Q: What does WC give for SrNbPO2 [P4/mmm] (remark: doubtful: it includes the strain energy of another functional's geometry)?
A: The formation enthalpy is -1.99 eV/atom.

Q: What does PBEsol+DMFT give for HfRuRhIn [F-43m]?
A: The max. long-lived d moment (PM state) is 0.063 μB, the largest equal-time local magnetic moment of any d shell is 1.434 μB and the quasiparticle mass enhancement factor m*/mb is 1.115.

Task: estimate the HSE06 result for La4Tl3 [#148].
Answer: formation enthalpy -0.47 eV/atom

Q: What does MS1 give for Au3Pd [#139] (on the lattice of Au3Cu)?
A: The DOS within ~0.2 eV of EF is 0.305 states/eV per atom.

Task: estimate the PBEsol result for CsAu2Br3 [#63].
Answer: mean atomic volume 32.0 Å³/atom

Task: estimate the rev-vdW-DF2 result for HfZr4Se5Te5 [#156] (+3% uniaxial strain along [1-100]).
Answer: mean atomic volume 28.0 Å³/atom

Q: What does PBEsol give for Cu2Al5 [#139] (-1.5% biaxial strain in the (100) plane)?
A: The mean atomic volume is 14.5 Å³/atom.

Task: estimate the HSE06 result for RbKNaBi [#186].
Answer: lowest photon energy hν with α ≥ 10 μm⁻¹ 1.780 eV, spectral reflectance at 589 nm 37.97 %, n at 589 nm 3.401, absorption index k at 589 nm 1.600, n at 193 nm 0.778 and absorption index k at 193 nm 0.813

Q: What does r2SCAN give for Hf5RhRu4 [P4/mmm] (+2% biaxial strain in the (001) plane)?
A: The average of the two in-plane principal stresses (tension taken as positive) is 8.390 GPa.

Task: estimate the PET-MAD-S 1.6 (machine-learned potential) result for Hf3TiBi2As2 [#187].
Answer: vt (polycrystal) 2.285 km/s and Debye temperature from elastic constants 271.4 K

Task: estimate the r2SCAN result for In2AlSe4 [#82] (+0.75% biaxial strain in the (001) plane).
Answer: mean atomic volume 29.4 Å³/atom

Task: estimate the PET-OMat-S (machine-learned potential) result for RbKCl2F12 [R-3] (+1% biaxial strain in the (11-20) plane).
Answer: strain energy per atom 0.225 meV per atom and average of the two in-plane principal stresses (tension taken as positive) 0.236 GPa

Task: estimate the PBEsol result for BaPbTe2 [#123].
Answer: B0 37 GPa

Q: What does MACE-MPA-0 (machine-learned potential) give for GaAlTe2 [I4/mcm]?
A: The formation enthalpy is -0.36 eV/atom.

Q: What does r²SCAN+D3(BJ) give for ordered InSe0.5S0.5 [#187]?
A: The hole effective mass mh* harmonically averaged over directions is 0.285 m_e.

Task: estimate the r2SCAN result for Ge3SnS3Te [Amm2].
Answer: mean atomic volume 24.1 Å³/atom

Q: What does r2SCAN give for Pb6CdSTe6 [#160]?
A: The me* is 0.18 m_e.

Q: What does r²SCAN+D3(BJ) give for IrBr2I2 [#65]?
A: The mean atomic volume is 28.7 Å³/atom.

Task: estimate the SCAN result for PbTe [P63/mmc].
Answer: mean atomic volume 34.7 Å³/atom
In the lab, PbTe (Fm-3m) shows a volume of 29.18 Å³/atom (diffraction).

Task: estimate the TASK result for UPdSn [#191].
Answer: computed band gap 0.00 eV
In experiments on UPdSn (GaGeLi type, P63mc), the band gap is 0 eV (a metal, no gap).

Task: estimate the HSE06 result for LaNiAl [C2/m].
Answer: computed band gap 0.00 eV
In the lab, LaNiAl (phase not stated) shows a band gap of 0 eV (a metal, no gap).

Q: What does MACE-MPA-0 (machine-learned potential) give for GaAl3P3As [#156]?
A: The C44 is 34.47 GPa, the Voigt-Reuss-Hill Poisson ratio ν_VRH is 0.301, the empirically estimated Vickers hardness is 6.062 GPa, the polycrystalline P-wave velocity is 6.763 km/s, the vt (polycrystal) is 3.611 km/s and the Debye temperature from elastic constants is 432.1 K.

Task: estimate the vdW-DF-cx result for Ba3La6CoIr2 [P-31m].
Answer: DOS within ~0.4 eV of EF 1.005 states/eV per atom

Task: estimate the r2SCAN result for KAg2TlSe2 [#164].
Answer: lowest zone-center optical phonon frequency (negative if imaginary) 42.49 cm⁻¹